Calculated properties

1. NaAlS2 [R-3m]: DFT (PBEsol) volume per atom 21 Å3/atom
2. Sc6Co3AsP2 [C2], at 10 GPa: PET-MAD-S 1.6 (machine-learned potential) volume per atom 15 Å3/atom
3. K2OsBr6 [Fm-3m]: MACE-MPA-0 (machine-learned potential) volume per atom 34 Å3/atom; vs expt.: volume = 30.35 Å³/atom (diffraction)
4. FeCuAl [P4/nmm], spins parallel: WC volume per atom 12 Å3/atom
5. ZrTe [P-6m2]: MACE-MPA-0 (machine-learned potential) volume per atom 23 Å3/atom; vs expt.: volume = 23.68 Å³/atom (diffraction)
6. tetragonal Heusler Rh2CoSb: DFT (r2SCAN) volume per atom 15 Å3/atom
7. CuPdAu7 [P-31c]: PET-OMAD-S (machine-learned potential) volume per atom 16 Å3/atom
8. GeSi5 [C222], +3% biaxial strain in the (001) plane: Tersoff (force field) volume per atom 21 Å3/atom
9. CIn4Cl6O [R3m], at 1 GPa: PET-OMAD-S+D3(BJ) (machine-learned potential) volume per atom 24 Å3/atom
10. In2Ga2SSe3 [Pm]: HSE06+D3 volume per atom 27 Å3/atom
11. CoCu4Al7 [Cmm2], at 8 GPa: DFT (LDA) volume per atom 13 Å3/atom
12. Zr2WAg [P4/mmm]: MACE-MPA-0 (machine-learned potential) volume per atom 20 Å3/atom
13. W2ReSSe5 [Cm], +1.5% biaxial strain in the (001) plane: rev-vdW-DF2 volume per atom 20 Å3/atom
14. RbBaHgBi [F-43m]: optB88-vdW volume per atom 40 Å3/atom
15. α-HgS, +1.5% biaxial strain in the (11-20) plane: SevenNet-0+D3(BJ) (machine-learned potential) volume per atom 24 Å3/atom; vs expt.: unstrained HgS (P3221): volume = 23.55 Å³/atom (diffraction)
16. Au2CuSn [Fm-3m], at 2 GPa: DFT (PBEsol) volume per atom 17 Å3/atom
17. ZrMoSi [Pnma], -1% biaxial strain in the (100) plane: DFT (PBEsol) volume per atom 16 Å3/atom
18. PoSbBr [P3m1]: rev-vdW-DF2 volume per atom 34 Å3/atom
19. ScInAl2N4 [Cmmm]: hybrid DFT (HSE06) volume per atom 10 Å3/atom
20. In4P2NSb [Pmm2]: PET-OMat-S (machine-learned potential) volume per atom 25 Å3/atom
21. YLuC3N6 [Cm]: DFT (r2SCAN) volume per atom 12 Å3/atom
22. BaMgCdGa2 [F222]: DFT (PBEsol) volume per atom 24 Å3/atom
23. C16H11ClO [P1]: HSE06+D3 volume per atom 10 Å3/atom; vs expt.: volume = 10.22 Å³/atom (100 K, diffraction)
24. Hf4ZrS6Se4 [P3m1], at 1 GPa: rev-vdW-DF2 volume per atom 23 Å3/atom